{"formula": "BiCaDy4Pd2", "sg": "I4/mcm, #140", "case": "interstitial H atom (H(i))", "xc": "r2SCAN", "remark": "4f moments left out", "binding energy Eb of one inserted H atom [eV]": 1.10, "lattice volume expansion due to a single hydrogen interstitial [Å³]": 0.9, "difference in total cell magnetic moment (with minus without one interstitial H atom) [μ_B]": 0.00}
{"formula": "CuIn2Mg2", "sg": "I4/mmm, #139", "xc": "r2SCAN", "formation enthalpy [eV/atom]": -0.06}
{"formula": "Mo4TcP5", "sg": "Amm2", "xc": "r2SCAN", "total magnetic moment per atom [Bohr magnetons per atom]": 0.00}
{"formula": "BaSiZn(0001) slab", "sg": "P6_3/mmc, #194", "xc": "RPBE", "DFT-RPBE NH3 dissociation barrier starting from the gas-phase molecule [eV]": 0.30, "RPBE energy barrier for NH3 dissociation from the molecularly adsorbed state [eV]": 0.74, "ETS for NH3 dissociation in RPBE [eV]": 0.30, "non-dissociative NH3 adsorption energy with the RPBE functional [eV]": -0.44, "RPBE energy of NH3 fragments coadsorbed on neighboring sites [eV]": -0.88}
{"formula": "F6InTl", "sg": "R-3, #148", "xc": "r2SCAN+rVV10", "electron effective mass [m_0]": 0.53}
{"formula": "Bi2Ca2Zn", "sg": "Cmc2_1, #36", "xc": "r2SCAN+rVV10", "density [g/cm³]": 6.42, "energy above the lowest-energy combination of other phases [meV/atom]": 8, "cohesive energy (E_coh) [eV/atom]": 3.03}
{"formula": "HfO2: monoclinic HfO2 with 3 C, 1 F and 1 H added, and 3 O removed, in charge state +2, structure eeb7d3", "xc": "PBEsol", "energy relative to the starting structure [eV]": -4.68}
{"formula": "CsFe2P2", "sg": "I4/mmm, #139", "xc": "PBE", "formation enthalpy [eV/atom]": -0.52}
{"formula": "Ag on 3-plane ZnS on Si(110)", "xc": "LDA", "electron Schottky barrier [eV]": 1.01, "W_sep [J m-2]": 1.54}
{"formula": "BaH4O4Pb", "sg": "P2, #3", "xc": "r2SCAN+rVV10", "formation enthalpy [eV/atom]": -1.51}
{"formula": "−2.05%-strained Si-polar 3C-SiC(111) with adsorbed bromine", "xc": "PBEsol", "grafting reaction energy [eV per site]": 0.383}
{"formula": "rhombohedral barium metatitanate", "sg": "R3m, #160", "xc": "r2SCAN", "formation enthalpy [eV/atom]": -3.42, "measured": "BaTiO3 (P4mm): formation enthalpy = -3.4405 eV/atom (298 K)"}
{"formula": "Zn-doped AlSb (10^17.55 cm⁻³) grown at 400 °C with an anion share of 0.3", "xc": "HSE (33% exact exchange) defect energies in mass action", "log₁₀(p/cm⁻³)": 17.48, "solute supersaturation Δμ [eV]": -0.266}
{"formula": "Pd deposited on Rh(100) at 600 K and 7 ML/s", "xc": "PBE", "energy barrier for adatom migration on a terrace [eV]": 0.725}
{"formula": "AuPtSr2(111) slab", "sg": "Fm-3m, #225", "xc": "r2SCAN", "surface formation energy [J m-2]": 0.65}
{"formula": "zircon-type thulium orthovanadate", "xc": "r2SCAN", "atomic volume [A^3/atom]": 12.8, "measured": "volume = 12.66 Å³/atom (diffraction)"}
{"formula": "MgRh2V2", "sg": "I4/mmm, #139", "xc": "PBEsol", "total magnetic moment per atom [Bohr magnetons per atom]": 0.00}
{"formula": "TlI", "sg": "Cmcm", "xc": "r2SCAN+rVV10", "density [g/cm³]": 7.20, "energy above the lowest-energy combination of other phases [meV/atom]": -172, "cohesive energy (E_coh) [eV/atom]": 2.63, "measured": "density = 7.1 g/cm³ (yellow rhombic), cohesive energy = 425 kJ/mol (heats of formation)"}
{"formula": "potassium nitrite", "sg": "P2_1/c, #14", "xc": "r2SCAN+rVV10", "formation enthalpy [eV/atom]": -1.03, "measured": "KNO2 (phase not stated): formation enthalpy = -87.66 kcal/mol"}
{"formula": "GaO3Tm", "sg": "P-3c1, #165", "xc": "r2SCAN", "formation enthalpy [eV/atom]": -3.07}
{"formula": "IrLuSi3", "sg": "I4mm, #107", "case": "interstitial H atom (H(i))", "xc": "r2SCAN", "binding energy Eb of one inserted H atom [eV]": -0.74, "lattice volume expansion due to a single hydrogen interstitial [Å³]": 4.7, "difference in total cell magnetic moment (with minus without one interstitial H atom) [μ_B]": 0.00}
{"formula": "B2F2H10Sr3", "sg": "C2/m, #12", "case": "site: Sr1", "xc": "PBEsol ΔSCF", "Stokes shift of the Ce³⁺ emission [eV]": 0.42}
{"formula": "Bi2CsF7", "sg": "Pmmn, #59", "xc": "G0W0@r2SCAN, before the exciton", "calculated QP gap Eg (G₀W₀, no e–h interaction) [eV]": 6.90}
{"formula": "Au3NbSe4", "sg": "P-43m, #215", "xc": "r2SCAN+rVV10", "total magnetic moment per atom [Bohr magnetons per atom]": 0.00}
{"formula": "Cu2Se4SiSr", "sg": "Ama2, #40", "case": "interstitial H atom (H(i))", "xc": "r2SCAN+rVV10, against HSE06's band edges", "EC − ED [eV]": 2.03, "acceptor ionisation energy (EA − EV) [eV]": 0.35, "ionization energy of the deepest defect level, measured from the nearer band edge [eV]": 0.35}
{"formula": "Si: silicon with 3 H added, structure 963356", "xc": "PBEsol", "energy relative to the starting structure [eV]": -0.26}
{"formula": "Ce8B4C5N3", "sg": "Cm", "case": "(001) surface", "xc": "r2SCAN+rVV10", "surface formation energy [J m-2]": 1.04}
{"formula": "As2Cu2Hf(0001) slab", "sg": "P-3m1, #164", "xc": "r2SCAN+rVV10", "surface formation energy [J m-2]": 0.72}
{"formula": "NbO6Re(100) slab", "sg": "C2, #5", "xc": "HSE06, with the vacuum from r2SCAN+rVV10", "ionisation energy calculated with HSE06 [eV]": 9.14, "depth of the HSE06 conduction band minimum below the vacuum level [eV]": 6.44}
{"formula": "AsRbS2Ta2", "sg": "R-3m, #166", "case": "no spin", "xc": "r2SCAN+rVV10", "density [g/cm³]": 8.33, "cohesive energy (E_coh) [eV/atom]": 5.38, "total density of states (TDOS) at EF [per eV per atom]": 0.05}
{"formula": "CdBeSiTe4", "sg": "I-4", "xc": "HSE06+D3", "calculated smallest valence-to-conduction band separation at the same k-point [eV]": 1.57, "density [g/cm³]": 5.60}
{"formula": "BaCuP", "sg": "P6_3/mmc, #194", "xc": "r2SCAN+rVV10", "total magnetic moment per atom [Bohr magnetons per atom]": 0.00}